DFT results

According to LDA, a sheet of WNbS4 has a workfunction of 6.2 eV.
At the r2SCAN level, the (11-20) Si2CGe surface [R3m, no. 160] (8.4 Å thick film) shows a workfunction of 4.5 eV.
At the PBEsol level, the (100) CuCa2O2Cl2 surface [I4/mmm, no. 139] (9.6 Å thick film) shows a workfunction of 4.5 eV.
According to PBEsol, the (100) Al4Sr surface [I4/mmm, no. 139] (8.8 Å thick film) has a workfunction of 3.8 eV. Measurements on Al4Sr (body-centred tetragonal, I4/mmm) find a work function of 3.05 eV (film, (001) face, UPS secondary electron cutoff).
According to PBE, the (110) bcc Nb surface (9.4 Å thick film) has a workfunction of 4.5 eV. Experimentally, it has a work function of 4.33 eV ((110) face, photoelectric).
According to PBE, the (100) RhLaSi3 surface [I4mm, no. 107] (8.5 Å thick film) has a workfunction of 4.0 eV.
At the PBEsol level, the (001) B20 AlPt surface [P2_13, no. 198] (7.3 Å thick film) shows a workfunction of 4.6 eV.
According to PBEsol, the (100) Nb3TaN4 surface [Imm2, no. 44] (4.4 Å thick film) has a workfunction of 4.1 eV.
According to PBEsol, the (100) MnP-type NiSi surface [Pnma, no. 62] (5.0 Å thick film) has a workfunction of 4.8 eV. As measured, NiSi (Pnma) has a work function of 4.82 eV.
According to PBE, the (010) Si6C3SnGe2 surface [Cm, no. 8] (5.4 Å thick film) has a workfunction of 5.1 eV.
At the PBE level, the (110) surface of PdNiGeSi [Pmm2] (9.3 Å film) shows a workfunction of 4.5 eV.
At the PBEsol level, the (11-20) SnInAu surface [R-3m, no. 166] (4.7 Å thick film) shows a workfunction of 4.2 eV.
According to PBEsol, the (110) AlCuCo surface [F-43m, no. 216] (7.7 Å thick film) has a workfunction of 4.6 eV.
According to r2SCAN, the (101) surface of FeSn2 [I4/mcm] (8.1 Å film) (remark: not the ground state; doubtful) has a workfunction of 4.2 eV.
At the r2SCAN level, the (10-10) alpha-Zr surface [P6_3/mmc, no. 194] (8.3 Å thick film) shows a workfunction of 4.5 eV. When Zr (P63/mmc) is measured, the work function is 4.12 eV (thermionic emission).
According to PBE, the (100) NiPdRuSi6 surface [I4mm, no. 107] (7.8 Å thick film) has a workfunction of 4.8 eV.
According to PBEsol, a (010) film of MoTi (≈12-Å-thick layer, film plane {110} in the underlying cubic frame, outermost Ti exchanged for Al) has a workfunction of 4.5 eV.
According to RPBE, a (001) film of VSi2 (about 10 Å thick, with Hf for the outermost V) has a workfunction of 2.6 eV.
According to LDA, a (010) film of CuCoSi2 (approximately 12 Å thick, indexed in the ordered unit cell, with Au on the outermost Cu sites) has a workfunction of 4.6 eV.
At the PBE level, the (100) VWO4 surface [Cmmm, no. 65] (6.6 Å thick film) shows a workfunction of 4.6 eV.
At the PBE level, a sheet of Zr2HfSe5Te [Cm, no. 8] (1 layer thick) shows a workfunction of 5.1 eV.
At the optB88-vdW level, a (110) film of AgSe (film thickness ~10 Å) shows a workfunction of 6.0 eV.
According to PBEsol, the (001) bcc Fe surface (4.2 Å thick film) has a workfunction of 3.5 eV. As measured, it has a work function of 4.68 eV (bcc, single crystal, (001) face).
At the r2SCAN level, the (101) CuAl2-type NiTa2 surface [I4/mcm, no. 140] (5.8 Å thick film) shows a workfunction of 4.2 eV.